Within r2SCAN+rVV10, RbGaSn [P6₃/mmc, #194] is found to have a volume per atom of 34 Å³/atom.
Measurements on ZrS (P4/nmm) find a volume of 19.88 Å³/atom (diffraction). Within r²SCAN, rock-salt ZrS [Fm-3m] is found to have a volume per atom of 18 Å³/atom.
In the lab, SrBiO3 (P21/c) shows a volume of 15.38 Å³/atom (diffraction). Within HSE, monoclinic SrBiO₃ is found to have a volume per atom of 15 Å³/atom.
Mn3FeGe2 [Ibam] was studied in r²SCAN, where its volume per atom equals 15 Å³/atom.
CuCd₂GaTe₄ [I-42m, #121] was studied in r2SCAN+rVV10, where its volume per atom equals 31 Å³/atom.
Within r2SCAN+rVV10, Hg4Te3Se [Pmn21] is found to have a volume per atom of 33 Å³/atom.
WMn [Pm-3m, #221] was studied in r²SCAN, where its volume per atom equals 14 Å³/atom.
As measured, Ba2MnTeO6 (Fm-3m) has a volume of 13.91 Å³/atom (diffraction). Within r²SCAN, Ba₂MnTeO₆ [Fm-3m, #225] is found to have a volume per atom of 14 Å³/atom.